Simulation summary

Calculations on Sr2CuGa7 (space group P-4m2, no. 115) with DFT-r2SCAN yield a mean Bader charge (Sr) of 1.36 e, a mean Bader charge (Cu) of -0.34 e and a mean Bader charge (Ga) of -0.34 e.
With DFT-r2SCAN, we obtain for Hf2ON2 (space group P1, no. 1) an electron mass (at 18° from [110]) of 0.66 m_e, an electron mass (at 6° from [1−11]) of 0.73 m_e and an electron mass (at 12° from [011]) of 0.79 m_e.
With DFT-r2SCAN, we obtain for Ta6NiAu (space group Pm-3, no. 200) an electrons per atom (filled shells, Ta 5d) of 4.1, a band centre from the Fermi level (filled shells, Ta 5d) of -2.42 eV, an electrons per atom (filled shells, Ni 3d) of 8.7, a band centre from the Fermi level (filled shells, Ni 3d) of -2.32 eV, an electrons per atom (filled shells, Au 5d) of 9.3 and a band centre from the Fermi level (filled shells, Au 5d) of -6.33 eV.
With r2SCAN+U, we obtain for Co6OF11 (space group P1, no. 1) a mean electron mass of 37.00 electron masses.
Calculations on Zr6CoAl2 (space group P-62m, no. 189) with DFT-r2SCAN yield a magnetisation of 0.078 T and a spin polarisation at Fermi level of -12 %.
With DFT-r2SCAN, we obtain for NaMgAl(SO4)3 (space group R3c, no. 161) an electron density of states mass of 0.53 m_e, an effective density of conduction states at 300 K of 9.7e+18 per cm³, a distance to the next conduction band of 1.28 eV, a hole mass of 2.6 m_e, a hole density of states mass of 2.8 m_e and an effective density of valence states at 300 K of 1.2e+20 per cm³.
Calculations on Fe4Ni (space group Fmmm, no. 69) with DFT-r2SCAN yield an elastic constant (C44) of 25.8 GPa, an elastic constant (C55) of 126 GPa and an elastic constant (C66) of 117 GPa.
Calculations on Ba4PbAt4 (space group C2/m) with r2SCAN+rVV10 yield a volume of 50.5 Å³ per atom.
With r2SCAN+rVV10, we obtain for C15H13N5O2 (space group Pc, no. 7) an energy of formation of -0.07 eV per atom.
Calculations on Fe3Rh3Ir2 (space group Pmmm, no. 47) with DFT-r2SCAN yield an energy of formation of -0.11 eV per atom.
In experiments on C6H4BF3N2Se (P-1), the volume is 11.80 Å³/atom (296 K, diffraction). With r2SCAN+rVV10, we obtain for C6H4BF3N2Se (space group P-1, no. 2) a volume of 11.2 Å³ per atom.
With DFT-HSE06, we obtain for FeBeSi (space group Fdd2, no. 43) a calculated band gap of 1.53 eV.
With DFT-r2SCAN, we obtain for CaZn11Ge (space group C2/m, no. 12) a reflectance (450 nm) of 75 %, a reflectance (550 nm) of 76 %, a reflectance (633 nm) of 76 % and a reflectance (650 nm) of 76 %.
Calculations on Ca2MnO3(PO4) (space group Cm, no. 8) with r2SCAN+U yield a mean spins with what they induce (Mn) of 2 μB.
With DFT-r2SCAN, we obtain for ordered TiGe0.75Si0.25 (space group P21/m, no. 11) a unscreened plasma energy of free electrons of 2.16 eV, a least unscreened plasma energy over polarisations of 2.08 eV, a lowest plasmon of 18.55 eV, a sunlight absorbed by an opaque piece of 46 %, a daylight through a 10 nm film of 28 % and a width of hyperbolic range of 0.00 eV.
With r2SCAN+rVV10, we obtain for C6H7Cl2N (space group P21/c, no. 14) an electrons per atom (filled shells, C 2p) of 2.7, a band centre from the valence band top (filled shells, C 2p) of -4.93 eV, an electrons per atom (filled shells, H 1s) of 0.6, a band centre from the valence band top (filled shells, H 1s) of -5.71 eV, an electrons per atom (filled shells, N 2p) of 3.5 and a band centre from the valence band top (filled shells, N 2p) of -6.56 eV.